1. anti-ThCr2Si2-type Gd2BiO2, -2% biaxial strain parallel to (001): BLYP+U total magnetic moment per atom 2.80 μB/atom
2. hexagonal Ti3Ir2CoAl3 intermetallic in P-62m: BLYP total magnetic moment per atom 0.05 μB/atom
3. rhombohedral Hf3Co4Zn intermetallic in R-3m: r2SCAN+rVV10 total magnetic moment per atom 0.27 μB/atom
4. tetragonal CrFe2Rh intermetallic in I4/mmm: vdW-DF-cx+SOC (remark: doubtful) total magnetic moment per atom 0.57 μB/atom
5. monoclinic CaFeOTe in P21/m, lattice parameters set to CaFeOSe values: DFT-r2SCAN total magnetic moment per atom 0.00 μB/atom
6. orthorhombic ordered EuFe2As0.5P1.5 in Amm2, lattice parameters set to Eu2Pd4AsP3 values: HSEsol total magnetic moment per atom 2.41 μB/atom
7. NaRhF6 in R-3: WC total magnetic moment per atom 0.25 μB/atom
8. TiMnTe4 in P-3m1, at 1.5 GPa: HISS total magnetic moment per atom 0.52 μB/atom
9. Ti3PtCo2 in P4/mmm: DFT-PBEsol total magnetic moment per atom 0.17 μB/atom
10. cubic TiCo2Al intermetallic in Fm-3m, lattice parameters set to TiAg2Al values: DFT (LDA) total magnetic moment per atom 0.25 μB/atom [measured: unstrained TiCo2Al (L2_1, Fm-3m): saturation moment per atom = 0.177 μB]
11. Heusler TiCo2Sn in Fm-3m: BLYP total magnetic moment per atom 0.50 μB/atom [measured: saturation moment per atom = 0.49 μB]
12. tetragonal NaBVO4 in I-4: OFR2 total magnetic moment per atom 0.14 μB/atom
13. trigonal magnesium nickel oxide (Mg2NiO3) in P-3m1: HSE03 total magnetic moment per atom 0.33 μB/atom
14. tetragonal Co2Pt2NiAl intermetallic in P4mm: DFT (LDA) total magnetic moment per atom 0.52 μB/atom
15. CsCl-type CoHf: DFT (LDA) (remark: not the ground state) total magnetic moment per atom 0.12 μB/atom
16. trigonal iron cobalt germanide (Fe2Co3Ge) in P-3m1, -1% [0001] uniaxial strain: r2SCAN+rVV10 total magnetic moment per atom 1.82 μB/atom
17. orthorhombic silver iron vanadium sulfide (Ag2FeVS4) in Amm2, lattice parameters set to Ag2FeSnS4 values: vdW-DF-C09 total magnetic moment per atom 0.13 μB/atom
18. Mn3HgTe4 in P1, +3% uniaxial strain along [010], other dimensions held: r2SCAN+rVV10 total magnetic moment per atom 0.00 μB/atom
19. cubic FePdNi4 intermetallic in F-43m: WC (remark: doubtful) total magnetic moment per atom 0.87 μB/atom
20. Heusler Co2MnSb in Fm-3m, at 1.5 GPa: DFT-r2SCAN total magnetic moment per atom 1.50 μB/atom
21. monoclinic actinium copper fluoride (AcCuF6) in C2/m, external pressure of 5 GPa: r2SCAN+rVV10 total magnetic moment per atom 0.00 μB/atom
22. tetragonal Cr3Cu2 intermetallic in I4/mmm, external pressure of 4 GPa: PBEsol+SOC (remark: doubtful) total magnetic moment per atom 0.62 μB/atom
23. orthorhombic hafnium chromium nitride (Hf2CrN3) in Immm, +0.75% biaxial strain parallel to (001): AM05 total magnetic moment per atom 0.39 μB/atom
24. rhombohedral zinc manganese oxide (ZnMnO3) in R-3: DFT-PBEsol total magnetic moment per atom 0.60 μB/atom